First-principles data

[SOGGA] monoclinic Ta2Nb4Si5 (space group #15): near-Fermi-level density of states (DOS, window half-width ≈ 0.4 eV) = 0.509 states/eV per atom
[DFT (PBEsol)] tetragonal NaBaAgSnS4 (space group #82): heat of formation = -1.01 eV per atom
[HSE06 hybrid DFT] tetragonal FeIn2S4 (space group #121), neutral iron-site vacancy, 35-atom supercell: net spin magnetic moment per cell = 18 μB, maximum spin magnetic moment on a single atom = 3.682 μB
[DFT-LDA] rhombohedral In3Ga2PSb4 (space group #160): near-Fermi-level density of states (DOS, window half-width ≈ 0.4 eV) = 0.111 states/eV per atom
[r2SCAN meta-GGA] cubic Mn2IrSi (space group #216): calculated band-gap energy = 0.00 eV
[revTPSS] tetragonal CaPt2B2C (space group #139), neutral antisite carbon on the boron sublattice, 30-atom supercell: near-Fermi-level density of states (DOS, window half-width ≈ 0.4 eV) = 0.183 states/eV per atom
[r²SCAN+rVV10] CuHg2GaSe4 (space group I-42m), neutral Cu-on-Ga antisite, 32-atom cell (remark: doubtful): net spin magnetic moment per cell = 0.309 μB, maximum spin magnetic moment on a single atom = 0.035 μB
[optB88-vdW] orthorhombic YAgSe2 (space group #19), (0 0 1)-oriented surface, 6.8 Å thick film: conduction band minimum below the vacuum level = 4.09 eV
[rVV10] rhombohedral BSe (space group #160), two-dimensional structure, 1-layer: heat of formation = -0.06 eV per atom
[HSE06 hybrid DFT] CaHfN2 (space group R-3m): calculated widest band gap in the vicinity of the Fermi level = 1.457 eV, calculated gap between the highest occupied and lowest unoccupied levels = 1.457 eV
[HSE06 hybrid DFT] tetragonal TiPd2Zn3 (space group #99), (1 1 0)-oriented surface, 4.5 Å thick film (remark: doubtful: it includes the strain energy of another functional's geometry): surface formation energy = 1.16 J/m^2
[PBEsol+D3(BJ)+U] delafossite CuGaO2 (space group R-3m), Bi substituting for Ga, 25% Bi: calculated widest band gap in the vicinity of the Fermi level = 1.297 eV, calculated gap between the highest occupied and lowest unoccupied levels = 1.297 eV [measured: undoped CuGaO2 (R-3m): band gap 2.55 eV (powder, optical absorption)]
[HSE06 hybrid DFT] tetragonal Cs2CuAuCl6 (space group #139), chlorine-site fluorine (next to 1 Au), 1 in every 18 substituted: substitution energy E_sub = -1.07 eV
[HSE06 hybrid DFT] Ti (space group P6/mmm): near-Fermi-level density of states (DOS, window half-width ≈ 0.4 eV) = 0.633 states/eV per atom
[rVV10] monoclinic NbSn2Te4Se2 (space group #12): V/N = 30.2 Å³ per atom
[mBEEF] SiTe2, neutral tellurium-site vacancy (site 2 of 2) in a sheet, 24-atom supercell: valence band maximum below the vacuum level = 5.64 eV
[r²SCAN+D3(BJ)] monoclinic Ta2MoS5Se (space group #8), two-dimensional structure, 1-layer: heat of formation = -1.05 eV per atom
[HSE06 hybrid DFT] orthorhombic V2Ru2Ga (space group #63), (1 1 0)-oriented surface, 11.9 Å thick film: calculated band-gap energy = 0.00 eV
[HSE06 hybrid DFT] tetragonal Zr2CoNiBi2 (space group #115): near-Fermi-level density of states (DOS, window half-width ≈ 0.4 eV) = 0.332 states/eV per atom
[DFT (PBEsol)] rhombohedral Ti2Fe3Sb2 (space group #160), (11-20)-oriented surface, 4.2 Å thick film: valence band maximum below the vacuum level = 4.16 eV
[PET-OMat-S (machine-learned potential)] tetragonal RbMnP (space group #129), neutral interstitial hydrogen atom, 24-atom supercell, referenced to the pure elements: formation energy E_f = -0.01 eV
[r²SCAN+SOC] tetragonal Hf2AlGe4 (space group #115), hafnium-site zirconium, 1 in every 8 substituted: near-Fermi-level density of states (DOS, window half-width ≈ 0.4 eV) = 0.255 states/eV per atom
[HSE06 hybrid DFT] tetragonal NbIr (space group #123), niobium-site titanium, 1 in every 16 substituted: near-Fermi-level density of states (DOS, window half-width ≈ 0.4 eV) = 0.661 states/eV per atom
[PET-MAD-S 1.6 (machine-learned potential)] CaYSc2Se4 (space group P2/m), Zr substituting for Ca, 1 in 4: substitution energy E_sub = 1.79 eV
[r2SCAN meta-GGA] monoclinic WPt3Ni (space group #15), (0 0 1)-oriented surface, 8.8 Å thick film: average nearest-neighbor distance = 2.583 Å, film thickness t from the outermost nuclear positions = 6.728 Å, shortest interatomic distance = 2.523 Å
[DFT-LDA] trigonal Cs2PbCl6 (space group #164), (10-10)-oriented surface, 12.6 Å thick film: calculated min. direct gap = 1.467 eV
[DFT (PBEsol)] tetragonal Ni2CuIn (space group #139), (1 0 0)-oriented surface, 3.8 Å thick film: surface formation energy = 1.66 J/m^2
[r2SCAN meta-GGA] monoclinic CrPd2Au6 (space group #12), (0 0 1)-oriented surface, 12.1 Å thick film (remark: not the ground state): near-Fermi-level density of states (DOS, window half-width ≈ 0.2 eV) = 0.461 states/eV per atom, spin polarization around the Fermi energy = 32.99 %, maximum spin magnetic moment on a single atom = 3.771 μB
[HSE06 hybrid DFT] tetragonal CaLaBi6 (space group #123) (remark: doubtful): near-Fermi-level density of states (DOS, window half-width ≈ 0.4 eV) = 0.519 states/eV per atom
[HSE06 hybrid DFT] triclinic Ba4ZnHgAsP3 (space group #1): calculated band-gap energy = 1.04 eV
[r2SCAN meta-GGA] orthorhombic HgZn3STe3 (space group #38), (0 1 0)-oriented surface, 21.2 Å thick film: surface formation energy = 0.34 J/m^2
[DFT (PBEsol)] triclinic MgZn2Hg2Se2Te3 (space group #1): m_h* (harmonic average over directions) = 0.109 m₀